DFT results

Experimentally, Ca2Ge (Pnma) has a = 7.734, b = 4.834, c = 9.069 Å (diffraction, on the paper's own axes).
Q: What does HSE06+D3 give for orthorhombic Ca2Ge?
A: The a-axis length is 7.432 Å, the cell length b is 4.774 Å and the c-axis length is 8.888 Å.